We ran DFT-PBEsol on a two-dimensional crystal of trigonal HfSSe (P3m1) (4 layers) and found that its VBM depth below vacuum is 5.68 eV.
When a sheet of H2CdO2 (P-3m1) (2 layers) is calculated with PBEsol+D3(BJ), the VBM depth below vacuum is 4.24 eV.
When the (11-20) trigonal Ge<sub>5</sub>Si surface (P3m1) (8.1 Å film, hydrogen-capped) is calculated with DFT (LDA), the VBM depth below vacuum is 4.60 eV.
We ran PBE+D3 on the (111) surface of antifluorite K2Se (Fm-3m) (12.9 Å film) and found that its VBM depth below vacuum is 3.35 eV.
We ran rev-vdW-DF2 on a two-dimensional crystal of 2H-WTe<sub>2</sub> (P6<sub>3</sub>/mmc) (4 layers) and found that its VBM depth below vacuum is 4.80 eV.
When a sheet of SiP is calculated with DFT-PBEsol, the VBM depth below vacuum is 5.79 eV.
When a two-dimensional crystal of rhombohedral SbBr<sub>3</sub> (R-3) (4 layers) is calculated with r²SCAN+D3(BJ), the VBM depth below vacuum is 6.87 eV.
When the (10-10) trigonal Cd<sub>3</sub>SSe<sub>2</sub> surface (P-3m1) (3.4 Å film) is calculated with DFT-PBEsol, the VBM depth below vacuum is 4.66 eV.
We ran hybrid DFT (HSE06) on a two-dimensional crystal of Ga<sub>8</sub>TeSe<sub>3</sub>S<sub>4</sub> (remark: doubtful) and found that its VBM depth below vacuum is 6.34 eV.
When the (0 0 1) tetragonal Ag<sub>4</sub>WO<sub>4</sub> surface (I4/mmm) (9.7 Å film) is calculated with DFT (r2SCAN), the VBM depth below vacuum is 5.42 eV.
We ran PBE+D3(BJ) on a two-dimensional crystal of monoclinic HfZrS<sub>4</sub> (C2/m) (2 layers) and found that its VBM depth below vacuum is 6.34 eV.
We ran DFT-PBE on the (0 1 0) γ-TeO<sub>2</sub> surface (10.2 Å film) and found that its VBM depth below vacuum is 5.78 eV.
When the (11-20) CuPt-ordered GaAlAs<sub>2</sub> surface (R3m) (4.0 Å film) is calculated with DFT-PBEsol, the VBM depth below vacuum is 5.46 eV.
When the (0 0 1) rock-salt YN surface (7.4 Å film) is calculated with PW91, the VBM depth below vacuum is 3.19 eV.
When the (100) surface of CuBiSCl2 (Cmcm) (8.0 Å film) is calculated with r²SCAN+D3(BJ), the VBM depth below vacuum is 5.42 eV.
In the lab, AlN (P63mc) shows an ionisation energy of 9.5 eV (air-exposed epitaxial film, unchanged after sputter and anneal, synchrotron ARUPS). We ran DFT (r2SCAN) on the (1 1 0) zinc-blende AlN surface (12.4 Å film) and found that its VBM depth below vacuum is 5.82 eV.
Experimentally, TiO2 (phase not stated) has an ionisation energy of 7.3 eV. We ran DFT-PBEsol on the (1 0 0) face of TiO<sub>2</sub>(B) (C2/m) (5.9 Å film) and found that its VBM depth below vacuum is 7.89 eV.
We ran DFT-PBE on the (0 1 0) monoclinic SiGe surface (Cm) (3.9 Å film, hydrogen-capped) and found that its VBM depth below vacuum is 4.99 eV.
As measured, AlAs (F-43m) has an ionisation energy of 6 eV. When the (11-20) surface of wurtzite AlAs (P63mc) (8.1 Å film) is calculated with RPBE, the VBM depth below vacuum is 5.34 eV.
In experiments on Ge2SSe (alloy, Pnma), the ionisation energy is 5.6 eV (XPS). When a sheet of Ge2SSe (Pmc21) (1 layer) is calculated with HSE06@PBE, the VBM depth below vacuum is 4.81 eV.
We ran PBE0@PBE on a two-dimensional crystal of Bi<sub>3</sub>SbTe<sub>6</sub> and found that its VBM depth below vacuum is 5.91 eV.
We ran DFT-PBEsol on the (1 0 0) orthorhombic Ga<sub>3</sub>PAs<sub>2</sub> surface (Imm2) (4.0 Å film) and found that its VBM depth below vacuum is 5.32 eV.
When the (11-20) 3R-AgGaO<sub>2</sub> surface (4.5 Å film) is calculated with DFT (r2SCAN), the VBM depth below vacuum is 5.43 eV.
We ran DFT-PBEsol on the (0 1 0) monoclinic GaAl<sub>3</sub>As<sub>3</sub>Sb surface (Cm) (10.2 Å film) and found that its VBM depth below vacuum is 5.09 eV.